{"formula": "orthorhombic Pt2Nb3Hf3", "sg": "Pmm2", "case": "on the lattice of Ta3Nb3Pt2", "xc": "PET-OMat-S (machine-learned potential)", "bulk modulus [GPa]": 211}
{"formula": "tetragonal PdPtHf4", "sg": "P4/mmm", "case": "+1.5% biaxial strain in the (001) plane", "xc": "WC", "density of states within about 0.2 eV of the Fermi level [states/eV per atom]": 0.534}
{"formula": "cubic Xe", "sg": "Im-3m", "case": "at 4 GPa", "xc": "HSE06+D3", "calculated band gap [eV]": 7.6, "experiment": "Xe (Fm-3m) at ambient pressure: band gap 9.29 eV"}
{"formula": "rhombohedral Y2SSe2", "sg": "R3m", "xc": "HSE06+D3(BJ)", "calculated band gap [eV]": 2.7}